CsLaTe2 (Cmcm)
functional: r²SCAN+rVV10
magnetic moment: 0.00 μB per atom

triclinic lutetium tritelluride (P-1)
functional: r²SCAN+rVV10
magnetic moment: 0.00 μB per atom

Li4Sr4Ga3AlN8 (P1)
functional: an estimate of Ce³⁺'s light (r²SCAN+U ΔSCF and a learned potential's force constants)
estimated Stokes shift of Ce³⁺: 0.23 eV
estimated width of each of Ce³⁺'s two emission bands at 300 K: 203 meV

Os2Nb4N3 (R3m)
functional: DFT-LDA
formation energy: -0.94 eV per atom

Zn5OS4 (Cmc21)
functional: r2SCAN meta-GGA
volume: 18.1 Å³ per atom

orthorhombic Hf9AlSi4 (hafnium aluminum silicide) (Fmmm), (001) face, differently terminated
functional: r2SCAN meta-GGA
surface energy: 1.94 J/m²

triclinic PdPt2RhSe4I2F2 (P1)
functional: rev-vdW-DF2
formation energy: -0.55 eV per atom

rhombohedral ordered Ge0.5Si0.5 (R-3m)
functional: r2SCAN meta-GGA
shear modulus: 62 GPa
Young's modulus: 150 GPa